First-principles data

Q: What does PBE0@PBE give for a (11-20)-oriented film of LiGaS2 (slab thickness of about 8 Å, indexed in the ordered cell, S atoms nearest the surface replaced with Te)?
A: The calculated bandgap energy is 3.39 eV.

Task: estimate the DFT-PBE result for the (100) surface of KLi2PS4 (I-42m) (16.3 Å film).
Answer: IP 5.81 eV

Task: estimate the mBJ result for orthorhombic Ag4SeSO8 (F222).
Answer: harmonic average of the effective mass of holes over crystal directions 2.872 m0

Task: estimate the DFT-PBEsol result for a (100)-oriented film of MgSiO3 (slab thickness of about 10 Å, indexed in the ordered cell, Si atoms nearest the surface replaced with Sn).
Answer: electron affinity (EA) 4.11 eV

Q: What does DFT-PBEsol give for zincblende BP (F-43m)?
A: The mean atomic volume is 11.6 Å³ per atom.
In the lab, it shows a volume of 11.77 Å³/atom (diffraction).

Task: estimate the SCAN result for trigonal ordered NbSe1.5Te0.5 (P3m1) (remark: doubtful: the average over energy may be far from the value at the Fermi level itself, and can even change the other way).
Answer: density of states within about 0.4 eV of the Fermi energy 0.702 states/eV per atom

Q: What does DFT-PBE give for the point defect C_{B} in AlB2-type ZrB2 (P6/mmm) (substitution level 1/16)?
A: The energy of substitution is 1.86 eV.

Q: What does DFT-PBEsol give for the (11-20) face of trigonal ordered Hg0.5Zn0.5Se0.5Te0.5 (P3m1) (4.3 Å thick)?
A: The electron affinity (EA) is 3.48 eV.

Q: What does DFT-PBEsol give for cubic Ag3NbS4 (P-43m)?
A: The E_f is -0.48 eV per atom.

Q: What does SevenNet-l3i5 (machine-learned potential) give for the point defect O_{i}⁰ in orthorhombic MgInAlO4 (Imma) (28-atom simulation cell, with respect to the elemental phases)?
A: The energy of formation is 1.29 eV.

Q: What does DFT-PBEsol give for the (010) face of alpha-HGaO2 (4.5 Å thick)?
A: The vertical distance between the film's topmost and bottommost nuclei is 5.316 Å and the shortest interatomic distance is 1.004 Å.

Task: estimate the MACE-MPA-0+D3(BJ) (machine-learned potential) result for orthorhombic ordered InTe0.5Se0.5 (Pmn21).
Answer: mean atomic volume 32.5 Å³ per atom